Calculated properties

AuPtSe3 (space group No. 10); r²SCAN+rVV10; computed energy gap 0.52 eV
CaFe2O4 (space group P-6); r²SCAN+U; net magnetization 0.00 μ_B/atom
delafossite AgCrO2 (space group R-3m); PBE; average volume per atom 12.1 A^3/atom [measured: volume = 11.90 Å³/atom (diffraction)]
VF4 (space group P21/c); r²SCAN+U; maximum local moment m_max 0.75 μB; spontaneous magnetization 0.00 T; FM stabilisation energy against the most favourable competing order -8 meV per magnetic atom